First-principles data

DFT-r2SCAN predicts that Mn2 Pd1 Pt1 [I4/mmm, no. 139] has a maximum spin moment within an atomic sphere of 4.08 Bohr magnetons. Experiment gives Mn2 Pd1 Pt1 (alloy, P4/mmm) an ordered moment of 4.09 μB (for Mn, 296 K, neutron powder diffraction). r2SCAN+U+rVV10 predicts that RbVI3 [P63cm] has a maximum spin moment within an atomic sphere of 2.66 Bohr magnetons, an average spin splitting within 1 eV below the valence band maximum of 0.002 eV, an avg. spin splitting (CBM to CBM + 1 eV) of 0.005 eV and an altermagnetic stabilisation energy, min E_other − min EAM of 0.2 meV per magnetic atom. In experiments on it, the ordered moment is 1.44 μB (for V, neutron diffraction). DFT-r2SCAN gives Bi1 Fe1 Pd6 [P4/mmm, no. 123] a maximum spin moment within an atomic sphere of 3.66 Bohr magnetons. r2SCAN+U predicts that Fe1 O4 Si1 Zn1 [Cmcm, no. 63] has a maximum spin moment within an atomic sphere of 3.47 Bohr magnetons, an average spin splitting within 1 eV below the valence band maximum of 0.003 eV, an avg. spin splitting (CBM to CBM + 1 eV) of 0.005 eV and an altermagnetic stabilisation energy, min E_other − min EAM of 0.1 meV per magnetic atom. DFT-r2SCAN gives Co1 Cr1 V1 [P4/nmm, no. 129] a maximum spin moment within an atomic sphere of 1.88 Bohr magnetons. r2SCAN+U+rVV10 gives RbMnInCl4 [P21/m] a maximum spin moment within an atomic sphere of 4.29 Bohr magnetons. DFT-r2SCAN gives Fe1 Ga2 Pt4 Zn1 [P4/mmm, no. 123] a maximum spin moment within an atomic sphere of 3.30 Bohr magnetons. DFT-r2SCAN gives Fe1 Sc2 [I4/mmm, no. 139] a maximum spin moment within an atomic sphere of 0.37 Bohr magnetons. DFT-r2SCAN predicts that La1 Mg1 Y2 [P4mm, no. 99] has a maximum spin moment within an atomic sphere of 0.18 Bohr magnetons. DFT-r2SCAN gives Cs1 K1 O4 Ru1 [P2_1/m, no. 11] a maximum spin moment within an atomic sphere of 0.80 Bohr magnetons. r2SCAN+rVV10 gives In1 La1 Mn1 Te3 [Cmcm, no. 63] a maximum spin moment within an atomic sphere of 4.27 Bohr magnetons. DFT-r2SCAN predicts that V7Fe [I4/mmm] has a maximum spin moment within an atomic sphere of 1.39 Bohr magnetons.